{"formula": "β-ZnMoO4", "xc": "r2SCAN", "theoretical Kane energy at the minimum direct band gap [eV]": 0.50}
{"formula": "Zr3GaO", "sg": "Cmcm", "case": "(010) surface", "xc": "r2SCAN", "E_surf [J/m2]": 1.62}
{"formula": "rhombohedral Na-Li-Zn compound Na2Li2Zn15", "sg": "R-3m", "xc": "r2SCAN", "V/N [Å³ per atom]": 15.7}
{"formula": "cubic yttrium nitride YN", "sg": "F-43m", "xc": "HSE06", "V/N [Å³ per atom]": 18.1, "experimental value": "YN (Fm-3m): volume 14.50 Å³/atom (diffraction)"}